Computed values

1. barium zirconium oxide (Ba₃ZrO₅) (#38): DFT-HSE06 calculated minimum direct band gap 4.24 eV
2. LiMgH3 (R3): DFT-HSE06 calculated minimum direct band gap 5.31 eV
3. rosiaite-type SrSb₂O₆: DFT-HSE06 calculated minimum direct band gap 5.06 eV
4. tungsten oxide (WO₃) (#161): r²SCAN+U calculated minimum direct band gap 2.69 eV [lab value: WO3 (P21/c): smallest direct gap = 3.5 eV (direct optical gap, photoelectrochemical)]
5. NaSnAs (P63mc): DFT-HSE06 calculated minimum direct band gap 1.36 eV [lab value: smallest direct gap = 0.76 eV (powder, diffuse reflectance)]
6. rhombohedral Bi₂Se₃: DFT-HSE06 calculated minimum direct band gap 0.88 eV, calculated band-gap energy (incl. SOC) 0.16 eV [lab value: band gap = 0.28 eV (tetradymite type), band gap = 0.2 eV (trigonal layered, optical measurement)]
7. NaMnSb (Cmcm): DFT-HSE06 calculated minimum direct band gap 1.55 eV
8. InNaSi₂O₆ (#15): DFT-HSE06 calculated minimum direct band gap 5.81 eV
9. SbSeBr (#62): DFT-HSE06 calculated minimum direct band gap 2.11 eV
10. K₂BF₅ (#14): DFT-HSE06 calculated minimum direct band gap 8.28 eV
11. CuSCN (P63mc): DFT-r2SCAN calculated minimum direct band gap 2.66 eV [lab value: CuSCN (rhombohedral beta-CuSCN, R3m): smallest direct gap = 3.84 eV (film, UV-vis absorption)]
12. Tm₂KPS₂ (#164): DFT-HSE06 (remark: 4f levels left out) calculated minimum direct band gap 2.51 eV